rev-vdW-DF2 predicts that Al<sub>2</sub>BaO<sub>6</sub>Zr [P2<sub>1</sub>/m] has a V/N of 14.2 Å^3/atom.
HSE06@PBE predicts that an atomically thin sheet of bismuth(III) selenide (Bi<sub>2</sub>Se<sub>3</sub>) has an IP of 6.25 eV.
PBE predicts that AlAsGaSb [P3m1] (+2.4% uniaxial strain along [1-100]) has a lattice parameter a of 4.301 Å, a lattice parameter c of 6.943 Å, a volumetric mass density of 4.450 g/cm^3, a mean NN distance of 2.554 Å, a shortest As–X distance (X in the first shell) of 2.498 Å and a longest As bond length in the first coordination shell of 2.606 Å.
SevenNet-0 (machine-learned potential) gives an atomically thin sheet of FeMnSSe (+2.4% uniaxial strain in its plane, at right angles to a shortest lattice vector) an energy relative to the unstrained structure of 1.645 meV atom⁻¹ and a uniaxial stress (tension positive) of 0.711 N/m.
LDA gives zirconium carbide (ZrC) [F-43m] (on the lattice of SnC) a bulk modulus B<sub>0</sub> of 156 GPa. Experimentally, unstrained ZrC (Fm-3m) has a bulk modulus of 220 GPa (single crystal, 298 K).
PBE predicts that γ-titanium aluminide has a formation energy per atom of -0.41 eV per atom. Experiment gives TiAl (P4/mmm) a formation enthalpy of -72.7 kJ/mol.
LDA gives Sb2Te3 [R-3m] a V/N of 30.5 Å^3/atom. Measurements on Sb2Te3 (R-3m) find a volume of 31.24 Å³/atom (diffraction).
PBEsol predicts that an atomically thin sheet of SSeW (remark: doubtful) has an IP of 5.11 eV.
PBE gives layered LiNiO2 [R-3m] (-1.5% biaxial strain in the (0001) plane) a V/N of 8.4 Å^3/atom.
MACE-MPA-0 (machine-learned potential) gives CGe<sub>7</sub> [P3m1] a V/N of 20.7 Å^3/atom.
PBE gives La<sub>8</sub>Te [P-62m] a density of electronic states g(E) within roughly 0.2 eV on either side of the Fermi level of 1.498 states/eV per atom.
PBE+U predicts that Co<sub>2</sub>FGaO<sub>3</sub> [Pnma] has a magnetic moment per atom of 0.86 μ_B/atom.
PBE gives an atomically thin sheet of Au<sub>2</sub>SeTe<sub>2</sub> (on the lattice of Bi2Te2Se) a workfunction of 4.46 eV.
r²SCAN predicts that GeO<sub>6</sub>Si<sub>2</sub> [C222] has a CBM effective mass of 0.53 mₑ.
r²SCAN gives BaMn3Co4O12 [Im-3] a maximum local spin moment of 3.810 μB.
PET-MAD-S 1.6+D3(BJ) (machine-learned potential) gives barium stannate (BaSnO<sub>3</sub>) [Imma] (-1.6% uniaxial strain along [001]) (remark: doubtful) an energy relative to the unstrained structure of 3.012 meV atom⁻¹ and a uniaxial stress (tension positive) of -4.307 GPa.